First-principles data

Q: What does WC give for a 2D sheet of AsI3 (arsenous iodide) (both in-plane lattice constants changed by +1%)?
A: The ionization potential is 6.2 eV.

Task: estimate the PET-OMat-S+D3(BJ) (machine-learned potential) result for In6As5N (P31m).
Answer: shear modulus (Hill average) 25.43 GPa, Young's modulus (Hill average) 66.81 GPa, elastic constant C11 95.66 GPa, elastic constant C12 46.59 GPa, elastic constant C13 34.29 GPa and elastic constant C33 117.2 GPa

Task: estimate the DFT-PBEsol result for LaPtSb (P-6m2).
Answer: elastic constant C13 54.91 GPa, elastic constant C33 103.3 GPa, elastic constant C44 38.28 GPa, Poisson's ratio (Hill average) 0.351, longitudinal speed of sound in a polycrystal 3.697 km/s and transverse speed of sound in a polycrystal 1.773 km/s

Task: estimate the PET-OMat-S+D3(BJ) (machine-learned potential) result for Sb2S3 (diantimony trisulfide) (R-3m) (under biaxial strain of -2.4% in the (0001) plane).
Answer: energy relative to the unstrained cell 7.440 meV/atom and mean in-plane stress, positive in tension -2.046 GPa

Q: What does DFT-PBEsol give for SiC (carborundum) (P-6m2)?
A: The density of states within about 0.2 eV of the Fermi level is 0.285 states/eV per atom, the mean Fermi velocity is 10.90 10⁵ m/s and the energy relative to the P3m1 structure is 1206 meV/atom.

Task: estimate the DFT-PBEsol result for ScAl3O6 (scandium aluminum oxide) (Cm).
Answer: calculated band gap 4.2 eV

Task: estimate the DFT-PBE result for Ga6PNAs3Sb (Cm).
Answer: lattice constant a 17.13 Å, lattice constant b 3.955 Å, lattice constant c 7.937 Å, density 5.141 g/cm³, mean distance to the nearest neighbour 2.326 Å and β of the conventional cell 103.3 °

Task: estimate the DFT-r2SCAN result for ordered MoS0.5Se1.5 (P3m1) (under uniaxial strain of +1.2% in the [0001] direction).
Answer: mean electron effective mass 0.65 electron masses

Q: What does DFT-PBEsol give for ordered GaP0.5As0.5 (P3m1) (under biaxial strain of +0.8% in the (0001) plane)?
A: The lowest optical phonon at the zone centre (negative if imaginary) is 64.19 cm⁻¹.

Task: estimate the SevenNet-0 (machine-learned potential) result for RuCo2PtSi8 (R3m) (-3% biaxial strain in the (0001) plane, other dimensions held).
Answer: energy relative to the unstrained cell 26.39 meV/atom and mean in-plane stress, positive in tension -10.65 GPa

Q: What does PET-OMAD-S (machine-learned potential) give for Ga2In4P3Sb3 (P3m1)?
A: The bulk modulus is 53 GPa.

Task: estimate the DFT-r2SCAN result for intermetallic NiMn2Zn (P4/mmm).
Answer: calculated band gap 0.0 eV

Q: What does DFT-PBEsol give for intermetallic Ta2NbWCo12 (I4/mmm)?
A: The volume is 12 Å³ per atom.

Q: What does LAK give for Zn3PbSe2Te2 (Cm) (under biaxial strain of +1.2% in the (010) plane)?
A: The calculated band gap is 1.5 eV.

Q: What does DFT (LDA) give for Mo2RhNiAl4 (R-3m)?
A: The volume is 13 Å³ per atom.

Task: estimate the DFT-PBEsol result for PbSiGe2 (Pmm2) (lattice parameters set to SnSiGe2 values).
Answer: shear modulus (Hill average) 32.69 GPa, Young's modulus (Hill average) 84.74 GPa, Poisson's ratio (Hill average) 0.296, longitudinal speed of sound in a polycrystal 4.208 km/s, transverse speed of sound in a polycrystal 2.266 km/s and elastic Debye temperature 258.2 K

Task: estimate the DFT-PBEsol result for CaCu5-type Ni5Y.
Answer: volume 13 Å³ per atom
When it is measured, the volume is 13.58 Å³/atom (diffraction).

Q: What does PET-MAD-S 1.6 (machine-learned potential) give for intermetallic Sc2Ta2Al3 (P6/mmm)?
A: The formation energy is -0.4 eV per atom.

Task: estimate the GFN1-xTB (tight binding) result for InGa2PAs2 (P3m1) (+2% uniaxial strain along [11-20]).
Answer: lowest optical phonon at the zone centre (negative if imaginary) 31.45 cm⁻¹

Q: What does revPBE give for CaCuF3 (P2/m) (remark: doubtful: it includes the strain energy of another functional's geometry)?
A: The formation energy is -2.6 eV per atom.

Task: estimate the mBJ result for ordered CdS0.8Se0.2 (R3m) (6 GPa).
Answer: calculated band gap 2.2 eV

Q: What does DFT-PBE give for Pb4HfO6 (R-3c)?
A: The formation energy is -1.6 eV per atom.

Task: estimate the PBE+D3(BJ) result for LiSbO2 (P3m1) (remark: doubtful).
Answer: mean electron effective mass 1.69 electron masses

Q: What does DFT-PBE give for intermetallic Ni6GaBi (Pmm2)?
A: The lattice constant a is 4.229 Å, the lattice constant b is 5.366 Å, the lattice constant c is 4.507 Å, the density is 10.24 g/cm³ and the mean distance to the nearest neighbour is 2.535 Å.

Q: What does r2SCAN+rVV10 give for CuAu-ordered Ga0.5In0.5Sb (P-4m2) (1.5 GPa)?
A: The calculated smallest direct gap is 0.245 eV.
Experiment gives Ga0.5In0.5Sb (alloy, F-43m) at ambient pressure a band gap of 0.34 eV.

Task: estimate the DFT-HSE06 result for SnMo3S5Se3 (P3m1).
Answer: calculated band gap 0.5 eV

Task: estimate the DFT-PBE result for GaAgAsCl (I212121) (remark: doubtful).
Answer: lattice constant c 10.72 Å

Q: What does DFT-PBE give for TiCsICl2 (P4/mmm)?
A: The net magnetic moment is 0.4 μB per atom.

Q: What does SevenNet-0 (machine-learned potential) give for ordered NbAs0.75P0.25 (P1) (P1 ordered phase, 50% dissimilar pairs)?
A: The bulk modulus is 145 GPa.

Q: What does DFT-r2SCAN give for AlB2-type molybdenum diboride (under biaxial strain of -1% in the (0001) plane)?
A: The volume is 9 Å³ per atom.
Experimentally, unstrained MoB2 (P6/mmm) has a volume of 8.36 Å³/atom (diffraction).

Q: What does DFT-r2SCAN give for Ti2GeSi3 (C222) (+1.5% uniaxial strain along [001], other dimensions held)?
A: The mean distance to the nearest neighbour is 2.560 Å, the shortest distance from Ti to its first shell of neighbours is 2.572 Å and the longest distance from Ti to its first shell of neighbours is 2.814 Å.

Task: estimate the PET-MAD-S 1.6 (machine-learned potential) result for intermetallic LiCdPtSn (F-43m).
Answer: lowest optical phonon at the zone centre (negative if imaginary) 112.6 cm⁻¹